Simulation summary

RbCu₅S₃ [#51] | r2SCAN | cell volume per atom: 18.0 Å³ per atom
TlCu5Se3 [P42/mnm] | r2SCAN | cell volume per atom: 18.1 Å³ per atom
LiBaPd [#194] | r2SCAN | cell volume per atom: 26.9 Å³ per atom
SrMo₂N₃ [#187] | r2SCAN | cell volume per atom: 11.4 Å³ per atom
Heusler LuPd₂In | r2SCAN | cell volume per atom: 18.5 Å³ per atom
Au3RhCl6 [R-3] | r2SCAN | cell volume per atom: 23.6 Å³ per atom
SrThN₂ [#166] | r2SCAN | cell volume per atom: 18.3 Å³ per atom
MgO [Fm-3m] | r2SCAN | cell volume per atom: 9.2 Å³ per atom; vs experimental value: volume = 9.34 Å³/atom (diffraction)
LaSi [#63] | r2SCAN | cell volume per atom: 25.9 Å³ per atom; vs experimental value: LaSi (Pnma): volume = 25.16 Å³/atom (diffraction)
LaTaO₄ [#88] | r2SCAN | cell volume per atom: 14.1 Å³ per atom; vs experimental value: LaTaO4 (Cmc21): volume = 13.70 Å³/atom (diffraction)
ThPtGaGe₂ [#107] | r2SCAN+rVV10 | cell volume per atom: 19.4 Å³ per atom
RbNaGe2O3 [R32] | r2SCAN | cell volume per atom: 18.8 Å³ per atom